Calculated properties

Task: estimate the GGA-PBEsol result for RbKAg2Te2 in P-3m1.
Answer: me* 0.06 m_e

Task: estimate the PET-MAD-S 1.6 (machine-learned potential) result for MoP in P-6m2 (+1.5% shear strain between [0001] and [11-20]) (remark: without LO-TO splitting).
Answer: maximum zone-center phonon frequency (no LO-TO splitting) 375 cm^-1
Experiment gives unstrained MoP (P-6m2) a highest zone-centre phonon of 409 cm⁻¹ (single crystal, Raman at room temperature).

Task: estimate the GGA-PBEsol result for MnTe₄Zn₃ in No. 111 ((110) plane strained biaxially by +1.6%).
Answer: magnetic moment per atom 0.0 μB per atom

Task: estimate the HSE result for AlLaN₄Sc₂ in No. 47.
Answer: ΔEf -1.4 eV atom⁻¹

Q: What does HISS give for ordered MgSnP₁.₅As₀.₅ in No. 5 ((001) plane strained biaxially by +0.75%)?
A: The volume is 25 Å³ per atom.

Task: estimate the SevenNet-l3i5 (machine-learned potential) result for AuBaLaS₃ in No. 63.
Answer: volume 27 Å³ per atom

Task: estimate the PET-OMat-S (machine-learned potential) result for sinoite (N₂OSi₂) (under uniaxial strain of -0.5% in the [001] direction).
Answer: strain energy 0.294 meV atom⁻¹ and uniaxial stress (+ tensile, − compressive) -1.545 GPa

Q: What does HSE06+D3 give for Al₂Ca₂Se₅ in No. 164?
A: The volume is 26 Å³ per atom.

Task: estimate the r²SCAN result for FK₂RbTe in No. 123.
Answer: volume 31 Å³ per atom

Q: What does GGA-PBEsol give for Cs2SrZnBi2 in P-4m2?
A: The Hill shear modulus is 6.78 GPa, the Young's modulus (Voigt–Reuss–Hill average) is 17.93 GPa, the elastic tensor component C11 is 29.04 GPa, the elastic tensor component C12 is 14.53 GPa and the elastic tensor component C13 is 10.60 GPa.

Q: What does r²SCAN give for Li2MgGeTe4 in I-4 (-1% biaxial strain in the (001) plane)?
A: The frequency of the lowest Γ-point optical mode (negative values denote imaginary frequencies) is 44.63 cm^-1, the average high-frequency dielectric constant is 6.091 and the long-wavelength refractive index n∞ averaged over polarisation directions is 2.468.

Task: estimate the GGA-PBEsol result for Zr2ScPt3Pd3In3 in Imm2 (remark: doubtful: the cell and its end members may not have kept one structure).
Answer: ΔE_mix vs. F4̄3m ScPtPdIn and F4̄3m ZrPtPdIn 0.042 meV atom⁻¹

Task: estimate the MS-B86bl result for D019 Fe₃Ga.
Answer: calculated energy band gap 0.0 eV

Q: What does r²SCAN give for Pd₃S₃Se₂W in No. 8?
A: The frequency of the lowest Γ-point optical mode (negative values denote imaginary frequencies) is 47.08 cm^-1.

Task: estimate the GGA-PBEsol result for BeZnTe2 in P3m1 (-0.75% biaxial strain in the (0001) plane).
Answer: volume 25 Å³ per atom

Task: estimate the MACE-MPA-0 (machine-learned potential) result for Ta2W2CN3 in Pmm2.
Answer: frequency of the lowest Γ-point optical mode (negative values denote imaginary frequencies) 79.99 cm^-1

Task: estimate the rVV10 result for GeSb₂Se₄ in No. 166 (under uniaxial strain of -1.5% in the [0001] direction).
Answer: volume 27 Å³ per atom

Q: What does PBEsol+DMFT give for RhNi2Co3 in P4/mmm?
A: The maximum dynamically screened moment of a d shell in the paramagnetic state is 1.315 μ_B, the instantaneous d-shell moment (maximum over sites) is 1.765 μ_B and the quasi-particle mass in units of the bare band mass is 2.740.

Task: estimate the r²SCAN result for Ge₂SrTe₃ in No. 164.
Answer: lattice parameter along the a axis 4.389 Å, c-axis lattice parameter 10.94 Å, ρ 5.601 g/cm^3 and ⟨dNN⟩ 3.082 Å

Task: estimate the HSE result for Ir₅Ta in No. 65 (ε_biax = +1.5% in the (001) plane, all other strains zero).
Answer: calculated energy band gap 0.0 eV

Task: estimate the GGA-PBEsol result for CInNi₃ in No. 221 (remark: without LO-TO splitting).
Answer: maximum zone-center phonon frequency (no LO-TO splitting) 573 cm^-1

Task: estimate the r2SCAN+D4 result for SrMg2TeO6 in R-3 (at 7.5 GPa) (remark: without LO-TO splitting).
Answer: maximum zone-center phonon frequency (no LO-TO splitting) 801 cm^-1

Q: What does HSE12 give for BaCaZnBi2 in Cmc21 (+1% biaxial strain in the (001) plane)?
A: The calculated energy band gap is 0.5 eV.

Task: estimate the PET-OMat-S (machine-learned potential) result for Al₂GaN₃ in No. 139 ((001) plane strained biaxially by -1.6%).
Answer: lattice thermal conductivity at 300 K, averaged over x, y and z 23.95 W m⁻¹ K⁻¹, lattice thermal conductivity κ⊥ (normal to c) at 300 K 26.35 W m⁻¹ K⁻¹, c-axis phonon thermal conductivity κph at T = 300 K 19.16 W m⁻¹ K⁻¹ and isotopically pure lattice thermal conductivity κ_pure at 300 K, averaged over x, y and z 24.12 W m⁻¹ K⁻¹

Q: What does r²SCAN give for InSeY₂ in No. 166?
A: The density of states within about 0.2 eV of the Fermi energy is 0.410 states/eV per atom, the average band velocity magnitude at EF is 5.380 10⁵ m/s, the orientationally averaged unscreened plasma frequency is 3.608 eV, the free-carrier plasma energy in the ab plane is 3.725 eV, the Drude ħω_p (c-axis component) is 3.362 eV and the directionally averaged resistivity–mean free path product is 22.25 10⁻¹⁶ Ω m².

Task: estimate the r²SCAN result for Al₄As₅Sc in No. 82.
Answer: ρ 3.655 g/cm^3, ⟨dNN⟩ 2.478 Å, lattice parameter along the a axis 9.103 Å, c-axis lattice parameter 5.784 Å and ⟨d⟩ from the Sc site to its 4 NNs 2.626 Å

Task: estimate the HSE result for rutile NbO₂ (cell parameters taken from MoO₂).
Answer: density of states within about 0.2 eV of the Fermi energy 0.490 states/eV per atom

Q: What does PET-OMAD-S (machine-learned potential) give for H₄PdSr in No. 71 (under +1.5% shear between [001] and [100])?
A: The frequency of the lowest Γ-point optical mode (negative values denote imaginary frequencies) is 117.6 cm^-1.

Q: What does GGA-PBEsol give for CoGeHf in No. 129?
A: The compression modulus is 174 GPa.

Q: What does rVV10 give for α-As₂Se₃ (remark: without LO-TO splitting)?
A: The maximum zone-center phonon frequency (no LO-TO splitting) is 256 cm^-1.

Q: What does OFR2 give for AlCo₂Ga₂ in No. 164?
A: The density of states within about 0.2 eV of the Fermi energy is 0.793 states/eV per atom.

Task: estimate the HSE03 result for Hf3Ti6CN2 in C2/m.
Answer: calculated energy band gap 0.0 eV